DFT results

[GGA-PBE] Sn2Ag3Au3 (Amm2): V/N = 20 Å³ per atom
[SevenNet-0 (machine-learned potential)] LaCa2GeP (P4mm) (remark: doubtful: it relaxed to a cell whose proportions differ from the given one's by over 8%): K0 = 33 GPa
[GGA-PBE] altaite (PbTe) (remark: without LO-TO splitting): highest optical phonon frequency at Γ = 25 cm^-1; vs observed: highest zone-centre phonon = 31.46 cm⁻¹ (rocksalt, 296 K, inelastic neutron scattering)
[HSEsol] ordered In1.5Ga0.5S3 (R3), -1.5% biaxial strain in the (0001) plane: theoretical Eg^dir = 1.531 eV